DFT results

InGa$_2$As$_2$Sb (space group Cm), point defect H$_\text{i}^{×}$, 36-atom cell, μ$_i$ = μ$_i$(pure element)
functional: HSE
remark: doubtful: it includes the strain energy of another functional's geometry
E$_f$: 1.93 eV

ordered Rh$_5$Si$_{0.5}$Ge$_{2.5}$ (space group Pm)
functional: GGA-PBEsol
formation energy per atom: -0.55 eV per atom

monazite-type BiPO4 (space group P21/c), Si substituting for P, 1 in 4
functional: HSE
calculated largest eigenvalue gap in the neighborhood of the Fermi level: 4.128 eV
calculated energy gap between occupied and unoccupied states: 0.896 eV
total spin magnetic moment of the cell: 1 Bohr magnetons
largest local spin magnetic moment μ$_{spin}$: 0.483 Bohr magnetons
observed: BiPO4 (P21/c): optical gap 3.8 eV (from a Tauc plot for an indirect gap, at an unstated temperature, by diffuse reflectance, on a powder)

Zn4SSePoTe (space group I-4)
functional: r²SCAN
effective mass of electrons: 0.10 m₀